{"compound": "calcium vanadium oxide Ca3VO6", "space_group": "Cmc21, no. 36", "method": "r2SCAN, with HSE06's ε∞", "largest squared coupling factor of the longitudinal thickness mode [%]": 0.8, "largest g33 over all crystal orientations [mV m/N]": 29.1, "largest ratio of the squared effective piezoelectric coefficient e31,f to the absolute permittivity [GPa]": 0.8, "maximum thickness-shear mode (TSM) coupling k² [%]": 0.7}
{"compound": "CdAlAsSe", "space_group": "Pmm2, no. 25", "method": "r2SCAN+rVV10", "D_calc [g/cc]": 4.82, "decomposition energy ΔEd (compound minus competing phases) [meV per atom]": 63, "cohesive energy per atom [eV per atom]": 3.31}
{"compound": "BaSc2(SeO3)4", "space_group": "P-1, no. 2", "method": "r2SCANh", "calculated energy gap [eV]": 5.4}
{"compound": "yttrium cobalt boride YCo4B", "space_group": "P6/mmm, no. 191", "system": "(10-10) surface plane", "method": "r²SCAN", "surface energy γ [J/m2]": 2.1}
{"compound": "CaB2C6", "space_group": "Fmm2", "method": "a photodiode's simulation (drift-diffusion, with HSE06's gap and carriers and r2SCAN+rVV10's spectrum)", "photodiode cut-off frequency [GHz]": 41.26, "η × f_3dB [GHz]": 41.258, "J_sat [A/cm²]": 6770.1, "quantum efficiency at a wavelength of 850 nm [%]": 100}
{"compound": "Ti3CN2", "space_group": "Immm, no. 71", "method": "r2SCAN, from the Fermi surface", "⟨ωp⟩ [eV]": 6.26}
{"compound": "CuAlTe2", "space_group": "I-42d", "method": "HSEsol", "calculated energy gap [eV]": 2.2, "measured": "band gap = 2.06 eV"}
{"compound": "Pt2GeO6", "space_group": "P42/mnm", "method": "r²SCAN", "magnetic moment per atom [μ_B/atom]": 0.0}
{"compound": "MgFe2Mo2O8Cl2", "space_group": "C2/m, no. 12", "method": "r2SCAN+U", "max. atomic moment [μB]": 3.40, "saturation magnetization [T]": 0.00, "energy of the lowest non-ferromagnetic order relative to the ferromagnetic state [meV per magnetic atom]": -18}
{"compound": "alpha-SrSiO3", "space_group": "C2/c, no. 15", "method": "r²SCAN", "clamped-ion permittivity ε∞ computed with the r2SCAN functional": 2.64}
{"compound": "lithium palladium antimonide Li3Pd4Sb", "space_group": "I4/mmm, no. 139", "method": "r²SCAN", "D_calc [g/cc]": 8.19, "decomposition energy ΔEd (compound minus competing phases) [meV per atom]": 7, "cohesive energy per atom [eV per atom]": 3.49, "density of states at the Fermi energy [per eV per atom]": 0.28}
{"compound": "ordered Hf0.5Ti0.5N", "space_group": "P4/mmm, no. 123", "method": "r2SCAN+rVV10", "cell volume per atom [A^3/atom]": 11}